DFT results

Crystal  Symmetry  Method  Result  measured
half-Heusler LaPdBi  -  r²SCAN  lattice parameter a 6.924 Å  a = 6.82 Å
vacancy-ordered double perovskite rubidium hexabromostannate  -  PBE+D3  lattice parameter a 10.684 Å  a = 10.678 Å (powder X-ray diffraction)
c-boron phosphide  -  revPBE  lattice parameter a 4.569 Å  a = 4.538 Å (sphalerite, 298 K, low-temperature form)
orthopyroxene-type manganese metagermanate  -  LAK  lattice parameter a 5.532 Å; unit-cell parameter b 19.416 Å; cell parameter along the c axis 9.360 Å  a = 5.477, b = 19.267, c = 9.248 Å (diffraction, on the paper's own axes)
L12 Zr3Al  -  RPBE  lattice parameter a 4.413 Å  a = 4.372 Å (Cu3Au type)
tetragonal Ba4 Ga4 Se12 Sn1  P-421c  r²SCAN  lattice parameter a 13.779 Å; cell parameter along the c axis 6.538 Å  a = 13.607, c = 6.51 Å (tetragonal)
rutile-type manganese(II) fluoride  -  SCAN  lattice parameter a 4.847 Å; cell parameter along the c axis 3.290 Å  a = 4.87, c = 3.3 Å (rutile)
C-type lutetium oxide  -  BLYP  lattice parameter a 10.540 Å  a = 10.391 Å
half-Heusler TiCoSn  -  GGA-PBEsol  lattice parameter a 5.873 Å  a = 5.997 Å (diffraction)
rhombohedral indium hydroxide  R-3  r²SCAN  lattice parameter a 11.311 Å; cell parameter along the c axis 6.855 Å  -
alpha-Sb5O7I  -  r²SCAN  lattice parameter a 6.868 Å; unit-cell parameter b 12.946 Å; cell parameter along the c axis 13.661 Å; angle between the a and c axes 121.09 deg  -
orthorhombic chromium monoboride  -  GGA-PBE  lattice parameter a 2.926 Å; unit-cell parameter b 7.838 Å; cell parameter along the c axis 2.914 Å  a = 2.978, b = 7.87, c = 2.935 Å (on the paper's own axes)
orthorhombic Al1 Pd2  Pnma  r2SCAN+rVV10  lattice parameter a 5.394 Å; unit-cell parameter b 4.066 Å; cell parameter along the c axis 7.764 Å  -
1T-zirconium diselenide  P-3m1  HSEsol  lattice parameter a 3.751 Å; cell parameter along the c axis 6.243 Å  a = 3.77, c = 6.14 Å (CdI2 type)
ottemannite tin sesquisulfide  Pnma  LAK  lattice parameter a 9.375 Å; unit-cell parameter b 3.814 Å; cell parameter along the c axis 14.736 Å  a = 8.878, b = 3.751, c = 14.02 Å (diffraction, on the paper's own axes)
monoclinic potassium disilicate  Cc  r2SCAN+D4  lattice parameter a 16.293 Å; unit-cell parameter b 11.234 Å; cell parameter along the c axis 9.905 Å; angle between the a and c axes 115.96 deg  -